Pb3SnTi2O9 (Cmmm), at 4.5 GPa / r2SCAN / cell volume per atom: 12.4 Å³ per atom
H4CoO2Cl2 (Immm) / HSEsol / maximum local spin moment: 2.708 μB [measured: H4CoO2Cl2 (C2/m): ordered moment = 3.3 μB (single crystal, for Co, neutron diffraction)]